HSE06 run on Bi2Ge2Te5 (space group No. 164) finished: calculated direct band gap = 0.26 eV
r2SCAN+rVV10 run on LiI (space group No. 194) finished: average volume per atom = 26.4 Å^3/atom [experiment: LiI (Fm-3m): volume = 27.00 Å³/atom (diffraction)]
r²SCAN run on NiB (space group No. 63) finished: bulk modulus = 278 GPa
r²SCAN run on Co5Al3O12 (space group No. 7) finished: total magnetic moment per atom = 0.00 μB/atom
r2SCAN+rVV10 run on Ca3Th3Sb2Se6 (space group No. 146) finished: total magnetic moment per atom = 0.00 μB/atom
r2SCAN+rVV10 run on AlNbSe4Br4 (space group No. 2) finished: total magnetic moment per atom = 0.00 μB/atom
r2SCAN+rVV10 run on CsCoCl3 (space group No. 194) finished: calculated energy gap = 0.62 eV
r2SCAN+rVV10 run on LiAlTe2 (space group I-42d) finished: ρ = 4.03 g/cm3, E_compound − E_competing phases = -56 meV/atom
r²SCAN run on HfMoBe4 (space group F-43m) finished: average volume per atom = 11.6 Å^3/atom
r²SCAN run on MnFeP (space group No. 6) finished: calculated energy gap = 0.00 eV
r2SCAN+rVV10 run on CdGaAlTe4 (space group No. 82) finished: average volume per atom = 31.9 Å^3/atom
r²SCAN run on AgF (space group No. 166) finished: total magnetic moment per atom = 0.00 μB/atom
r2SCAN+rVV10 run on Ba5O2S3 (space group I4/mmm) finished: E_f = -2.42 eV atom⁻¹
PBE run on CdMnO3 (space group Fd-3m) finished: ρ = 6.09 g/cm3, E_compound − E_competing phases = 167 meV/atom, cohesive energy of the solid = 4.11 eV atom⁻¹
HSE06 run on Ba3WO6 (space group No. 148) finished: E_f = -2.70 eV atom⁻¹
r²SCAN run on V2CoB5 (space group No. 63) finished: total magnetic moment per atom = 0.00 μB/atom
RPBE run on CsGeI3 (space group No. 160), compare: elements finished: RPBE equilibrium volume = 60.72 Å^3/atom, ΔE_f (RPBE) = -0.858 eV atom⁻¹ [experiment: volume = 42.79 Å³/atom (293 K, diffraction)]
r2SCAN+rVV10 run on Li2NiMn3O8 (space group No. 166) finished: largest site-resolved magnetic moment = 2.51 μ_B, magnetization = 0.61 T, energy change from FM to the most stable non-FM ordering = -43 meV per magnetic atom [experiment: LiNi0.5Mn1.5O4 (cation-ordered cubic spinel, P4332): ordered moment = 2.8 μB (for Mn, 5 K, neutron powder diffraction), saturation moment per atom = 0.4571 μB (powder, 2 K, VSM magnetization isotherm)]
r²SCAN run on BeGaAsTe (space group No. 1) finished: total magnetic moment per atom = 0.00 μB/atom
r²SCAN run on CaCdSi2O4(OH)4 (space group P1) finished: calculated energy gap = 4.39 eV
r²SCAN run on Y2CuGa (space group No. 38) finished: ρ = 5.69 g/cm3, E_compound − E_competing phases = 44 meV/atom, cohesive energy of the solid = 4.20 eV atom⁻¹, D(E_F) = 0.77 per eV per atom
PBE run on Li8CuO4(O2)3 (space group No. 123) finished: total magnetic moment per atom = 0.16 μB/atom
r²SCAN run on Hf3Zr2Ge3 (space group No. 193) finished: ρ = 10.06 g/cm3, E_compound − E_competing phases = 22 meV/atom, cohesive energy of the solid = 6.04 eV atom⁻¹, D(E_F) = 0.41 per eV per atom
PBE run on calcite-type VBO3 finished: ρ = 4.01 g/cm3, E_compound − E_competing phases = 28 meV/atom, cohesive energy of the solid = 6.50 eV atom⁻¹, D(E_F) = 0.39 per eV per atom
HSE06 run on SbTe4SI3 (space group No. 11) finished: calculated direct band gap = 1.37 eV
HSE06 run on CaCuAs (space group No. 194) finished: average volume per atom = 20.1 Å^3/atom
r²SCAN run on MnNiBe (space group No. 194) finished: calculated energy gap = 0.00 eV
r²SCAN run on Ba4ZrV3O12 (space group P4mm) finished: total magnetic moment per atom = 0.00 μB/atom
optB86b-vdW run on YBiPoSe2 (space group R3m) finished: E_f = -1.06 eV atom⁻¹
r2SCAN+rVV10 run on CaCu2P2 (space group No. 139) finished: ρ = 4.95 g/cm3, E_compound − E_competing phases = 11 meV/atom, cohesive energy of the solid = 4.18 eV atom⁻¹, D(E_F) = 0.25 per eV per atom
PBE run on Zr4SiBi2 (space group I4/mcm) finished: ρ = 8.24 g/cm3, E_compound − E_competing phases = -20 meV/atom, cohesive energy of the solid = 5.51 eV atom⁻¹, D(E_F) = 0.90 per eV per atom
PBE run on CuMn2AlSe4 (space group No. 115) finished: total magnetic moment per atom = 0.00 μB/atom